Simulation summary

With LDA (VWN), we obtain for Hf2OsAl3 (P63/mmc) a calculated energy gap of 0.00 eV.
Calculations on GaNi5P (P4/mmm) ((100) in-plane biaxial strain of -0.8%) with AM05 yield a calculated energy gap of 0.00 eV.
Calculations on Mn5Co (P-62m) (+4.5% shear strain between [0001] and [11-20]) with r2SCAN-L yield a calculated energy gap of 0.00 eV.
With HISS, we obtain for tetragonal InTe ([001] axis strained by +2.4%, remaining dimensions unchanged) a calculated energy gap of 0.53 eV. Experimentally, unstrained InTe (tetragonal TlSe-type, I4/mcm) has a band gap of 0.4 eV (77 K, scanning tunnelling spectroscopy).
Calculations on L10 CoPt (P4/mmm) (+4.5% biaxial strain in the (001) plane, other dimensions held) with LDA yield a calculated energy gap of 0.00 eV. When unstrained CoPt (phase not stated) is measured, the band gap is 0 eV (metallic, no gap).
Calculations on PdSr2H4 (I4/mmm) (lattice fixed to that of Ca2PdH4) with LDA (VWN) yield a calculated energy gap of 1.09 eV.
Calculations on AlTi3C2 (P6_3/mmc) ([1-100]–[0001] shear strain: +4.5%) with vdW-DF-cx yield a calculated energy gap of 0.00 eV. When unstrained AlTi3C2 (MAX phase, P63/mmc) is measured, the band gap is 0 eV (a metal, no gap).
Calculations on Al7Cu2Pt5 (Cmmm) with PBEsol yield a calculated energy gap of 0.00 eV.
Calculations on TiB2 (R-3m) with HSE06 yield a calculated energy gap of 0.00 eV. In experiments on TiB2 (phase not stated), the band gap is 0 eV (a metal, no gap).
With PBEsol, we obtain for Pt3Co (C2/m) (↑↑↓ spin order) a calculated energy gap of 0.00 eV.
Calculations on Ni4ZrHf (P-3m1) with PBEsol yield a calculated energy gap of 0.00 eV.
With r2SCAN, we obtain for TiWO4 (I4_1md) ((001) in-plane biaxial strain of +2.4%) a calculated energy gap of 0.00 eV.